YGdO₃ in P3m1, No. 156 was studied in HSE06, where its highest spin moment of any atom equals 6.842 μ_B.

A 2D slab of CoCl₂ (+3.6% biaxial strain in its plane) was studied in PBEsol, where its highest spin moment of any atom equals 2.538 μ_B.

Within PBEsol, rhombohedral BiFeO₃ in R3c, No. 161 (at 2.5 GPa) is found to have a highest spin moment of any atom of 3.672 μ_B. In the lab, BiFeO3 (R3c) shows an ordered moment of 3.9 μB (for Fe, give or take 0.2, including the spin that spreads onto neighbouring oxygen, at 5 K, by inelastic neutron scattering, on a single crystal).

Within r2SCAN, Na₂Tl₂Fe₂O₇ in P3̄m1, No. 164 is found to have a highest spin moment of any atom of 2.520 μ_B.

CaCr₂F₁₀ in C2, No. 5 was studied in r2SCAN, where its highest spin moment of any atom equals 1.960 μ_B.

Within LDA, MnSe in I4̄m2, No. 119 is found to have a highest spin moment of any atom of 3.718 μ_B.

H₄CoO₂Cl₂ in C2/m, No. 12 was studied in r2SCAN, where its highest spin moment of any atom equals 2.664 μ_B. When it is measured, the ordered moment is 3.3 μB (for Co).

CuCrHfSe4 in P2/m (+2% uniaxial strain along [001]) was studied in SCAN, where its highest spin moment of any atom equals 3.042 μ_B, its strain energy equals 1.544 meV/atom and its tension-positive uniaxial stress equals 1.485 GPa.

Within r2SCAN, Na₆Li₂Ni₅O₁₀ in Cm, No. 8 is found to have a highest spin moment of any atom of 0.540 μ_B.

Within PBE, Mn₂Sn₂Ge in Cmce, No. 64 is found to have a highest spin moment of any atom of 2.820 μ_B.

Within PBEsol, BaMoP2O8 in C2/m (remark: doubtful: differences from other cells or methods may come from unequal k-meshes, smearings or other settings) is found to have a highest spin moment of any atom of 1.665 μ_B. Measurements on it find an ordered moment of 1.42 μB (for Mo, with a calculated covalent form factor, at 1.5 K, by neutron diffraction, on a powder).

Within r2SCAN, Pb₂FeNb₆O₁₈ in R3, No. 146 is found to have a highest spin moment of any atom of 3.580 μ_B.

TaCrN₂ in P4/mmm, No. 123 (+3% biaxial strain in the (001) plane) was studied in HSE06, where its highest spin moment of any atom equals 3.215 μ_B.

Within LDA, ilmenite-type MnSnO₃ in R3̄, No. 148 (-2.25% biaxial strain in the (0001) plane) is found to have a highest spin moment of any atom of 4.715 μ_B.

Mg2Mo2FeO8 in Cmce was studied in r2SCAN, where its highest spin moment of any atom equals 3.670 μ_B.

Sr₄MoCr₃O₁₂ in P4/mmm, No. 123 was studied in r2SCAN, where its highest spin moment of any atom equals 2.660 μ_B.